How well do first-principles methods describe Np(P2S6)2 (I41/a)?

Volume. Calculations give 25.14 Å³/atom with DFT (r2SCAN). In the lab it is 23.77 Å³/atom (100 K, diffraction).